Computed values

| compound | symmetry | case | experiment | method | remark | ω_max(Γ) [1/cm] |
|---|---|---|---|---|---|---|
| VTe2 (vanadium(IV) telluride) | P-6m2, No. 187 | biaxially strained by -1% in the (0001) plane | - | r2SCAN+rVV10 | without LO-TO splitting | 307 |
| RbH2SI | Pmma, No. 51 | - | - | DFT-PBEsol | without LO-TO splitting | 2361 |
| omega-phase titanium | - | uniaxially strained by -0.75% along [0001] | - | DFT (r2SCAN) | without LO-TO splitting | 237 |
| Cu2HgZrSe2Te2 | Fmm2, No. 42 | biaxially strained by +2% in the (100) plane | - | DFT (r2SCAN) | without LO-TO splitting | 246 |
| Mn3Mo | Immm, No. 71 | biaxially strained by -2.4% in the (001) plane | - | DFT-PBEsol | without LO-TO splitting | 299 |
| Ag3PdNi | P2/m, No. 10 | at 8 GPa | - | DFT (r2SCAN) | doubtful; without LO-TO splitting | 253 |
| Ca2InSbO6 | C2/m, No. 12 | +1.6% (100) biaxial strain, out-of-plane dimension fixed | - | DFT-PBEsol | without LO-TO splitting | 676 |
| InTlSe2 | R3m, No. 160 | - | - | DFT-PBEsol | without LO-TO splitting | 160 |
| MgLa2SiO6 | I4/m, No. 87 | biaxially strained by -1.2% in the (001) plane | - | DFT-PBEsol | without LO-TO splitting | 774 |
| CaBi2HfO6 | R3, No. 146 | biaxially strained by -2.4% in the (0001) plane | - | hybrid DFT (HSE06) | without LO-TO splitting | 679 |
| Sn5Pb4Si3 | P3m1, No. 156 | - | - | DFT (r2SCAN) | without LO-TO splitting | 318 |
| half-Heusler NbIrGe | - | - | - | PET-OMAD-S (machine-learned potential) | without LO-TO splitting | 213 |
| NaLiSrSiO4 | I-4 | - | - | DFT-PBEsol | without LO-TO splitting | 853 |
| CsRbH2S2 | Pm, No. 6 | biaxially strained by +1.5% in the (100) plane | - | DFT-PBEsol | doubtful: the differences between the cells may be largely numerical noise or rounding; without LO-TO splitting | 2568 |
| KAsO3 (potassium metaarsenate) | R-3, No. 148 | - | - | DFT-PBEsol | without LO-TO splitting | 712 |
| Sr2AuAs | R-3m, No. 166 | - | - | DFT (r2SCAN) | without LO-TO splitting | 152 |
| TlLaHgBr6 | P312 | at 1 GPa | - | SevenNet-0 (machine-learned potential) | without LO-TO splitting | 146 |
| Ca3SnTe4 | I-42m, No. 121 | - | - | DFT (r2SCAN) | without LO-TO splitting | 187 |
| Mg2Cd3SeTe4 | R3m | +1.6% biaxial strain in the (10-10) plane | - | hybrid DFT (HSE06) | without LO-TO splitting | 293 |
| RuZnGa2 | P4/mmm, No. 123 | - | - | PET-OMAD-S (machine-learned potential) | doubtful: it relaxed to a cell whose proportions differ from the given one's by over 8%; without LO-TO splitting | 218 |
| rutile vanadium(IV) oxide | - | uniaxially strained by -1% along [110] | unstrained VO2 (low-temperature phase, P21/c): highest zone-centre phonon 710 cm⁻¹ (infrared-active, E perpendicular to a_m, infrared spectroscopy) | DFT-PBEsol | without LO-TO splitting | 710 |
| ScTiW | Imma, No. 74 | - | - | DFT-PBEsol | without LO-TO splitting | 286 |
| RhCu7 | Fm-3m | - | - | PET-OMat-S (machine-learned potential) | without LO-TO splitting | 265 |
| Ca2Hf3O8 | C2/m, No. 12 | sheared by +0.75% between the [100] and [010] axes | - | DFT-PBEsol | without LO-TO splitting | 648 |
| α-elemental tin | - | +1% (110) biaxial strain, out-of-plane dimension fixed | Sn (alpha (diamond cubic), Fd-3m): highest zone-centre phonon 196.7 cm⁻¹ (film, 300 K, Raman mapping) | hybrid DFT (HSE06) | without LO-TO splitting | 191 |
| FeCo2Ga | Fm-3m | +2.4% biaxial strain in the (001) plane, other dimensions held | - | DFT-PBEsol | without LO-TO splitting | 241 |
| TaWSe3S | Pm, No. 6 | - | - | rVV10 | without LO-TO splitting | 343 |
| Hf3TaN3 | R3m | on the lattice of Hf3ZrN3 | - | DFT-PBEsol | without LO-TO splitting | 557 |
| LiO (dilithium peroxide) | P4_2/mnm, No. 136 | - | LiO (P63/mmc): highest zone-centre phonon 790 cm⁻¹ (powder, Raman) | DFT (LDA) | without LO-TO splitting | 907 |
| Sr2SI2 | P-3m1, No. 164 | - | - | r2SCAN+D3(BJ) | without LO-TO splitting | 222 |
| VRuFe4 | F-43m | - | - | DFT-PBEsol | doubtful; without LO-TO splitting | 404 |
| Re2As3P5 | P1, No. 1 | - | - | PET-OMat-S (machine-learned potential) | without LO-TO splitting | 448 |